Computed values

With MACE-MPA-0 (machine-learned potential), we obtain for cubic ReO3 a cell volume per atom of 13.6 Å3/atom. When it is measured, the volume is 13.02 Å³/atom (diffraction).
Calculations on L12 HfIr3 with r2SCAN yield a cell volume per atom of 15.3 Å3/atom. Measurements on it find a volume of 15.23 Å³/atom (diffraction).
Calculations on ThPbI2Br4 in Cc, #9 with r2SCAN yield a cell volume per atom of 40.6 Å3/atom.
Calculations on Be2CdSe3 in Fdd2, #43 with HSE06 yield a cell volume per atom of 20.4 Å3/atom.
Calculations on lithium niobite (LiNbO2) with MACE-MPA-0+D3(BJ) (machine-learned potential) yield a cell volume per atom of 9.9 Å3/atom. In experiments on LiNbO2 (P63/mmc), the volume is 9.66 Å³/atom (diffraction).
Calculations on IrPTe in Pmn21, #31 with PET-MAD-S 1.6+D3(BJ) (machine-learned potential) yield a cell volume per atom of 19.0 Å3/atom.
With PBEsol, we obtain for Ca2Pb4Te2Se3S in Pmmm, #47 a cell volume per atom of 29.0 Å3/atom.
Calculations on BaPdO3 in C2/m, #12 with vdW-DF-cx yield a cell volume per atom of 14.8 Å3/atom.
With PBEsol, we obtain for MnRu2As in Fm-3m, #225 a cell volume per atom of 13.2 Å3/atom.
With PBEsol, we obtain for Sr4NbSb3O14 in Cm, #8 a cell volume per atom of 14.0 Å3/atom.
Calculations on Sc3Ga4Ge2 in P-62m, #189 with PET-MAD-S 1.6 (machine-learned potential) yield a cell volume per atom of 17.9 Å3/atom.
With PET-OMat-S (machine-learned potential), we obtain for Ta5Nb4Pt in P4/mmm, #123 a cell volume per atom of 18.0 Å3/atom.
With HSE06, we obtain for Ag2SO3 in P21/c, #14 a cell volume per atom of 15.3 Å3/atom. In experiments on it, the volume is 14.69 Å³/atom (diffraction).
Calculations on ZnVO3 in P-1, #2 with r2SCAN yield a cell volume per atom of 13.7 Å3/atom.
With r2SCAN+D3(BJ), we obtain for Sn4SSe7 in Cm, #8 a cell volume per atom of 25.9 Å3/atom.
Calculations on Sc4SbTeSe2 in P2/m, #10 with r2SCAN yield a cell volume per atom of 22.8 Å3/atom.
Calculations on Ir8Cu in I4/mmm, #139 with r2SCAN yield a cell volume per atom of 14.0 Å3/atom.
Calculations on SrCa3Rh2Ag2N2 in Fmmm, #69 with HSE06 yield a cell volume per atom of 20.2 Å3/atom.
With rVV10, we obtain for As2O3 in P21, #4 a cell volume per atom of 16.5 Å3/atom. In experiments on As2O3 (P21/c), the volume is 15.74 Å³/atom (diffraction).
With HSE06, we obtain for AgGaSO in I212121, #24 a cell volume per atom of 17.5 Å3/atom.
With rVV10, we obtain for Ta4Se5S3 in Cm, #8 a cell volume per atom of 22.2 Å3/atom.
With LDA, we obtain for H3SeBr in R3m (remark: doubtful: it relaxed to a cell whose proportions differ from the given one's by over 8%) a cell volume per atom of 14.8 Å3/atom.
With HSE06, we obtain for SnHgS2 in P-3m1, #164 (remark: doubtful: it relaxed to a cell whose proportions differ from the given one's by over 8%) a cell volume per atom of 28.9 Å3/atom.
Calculations on FrKI2 in R-3m, #166 with PET-MAD-S 1.6 (machine-learned potential) yield a cell volume per atom of 53.6 Å3/atom.
With r2SCAN, we obtain for SnCdSSe in Pmmn, #59 a cell volume per atom of 23.9 Å3/atom.
Calculations on In3Al2P2As3 in Imm2, #44 with PET-OMat-S+D3(BJ) (machine-learned potential) yield a cell volume per atom of 24.9 Å3/atom.
Calculations on Sr3Ga4 in Immm, #71 with PET-OMat-S (machine-learned potential) yield a cell volume per atom of 29.5 Å3/atom.
Calculations on Mg3RhPt2In3 in P-62m with PBEsol yield a cell volume per atom of 17.9 Å3/atom.
With r2SCAN, we obtain for KAgF2 in Pmma, #51 a cell volume per atom of 16.3 Å3/atom.
With EAM (force field), we obtain for PtPd4 in I4/m, #87 a cell volume per atom of 14.6 Å3/atom.
With r2SCAN+D3(BJ)-ATM, we obtain for CaPd2Sn in P63/mmc, #194 a cell volume per atom of 20.4 Å3/atom.
With PET-OMAD-S (machine-learned potential), we obtain for Sr2AgAl in P21/m a cell volume per atom of 31.6 Å3/atom.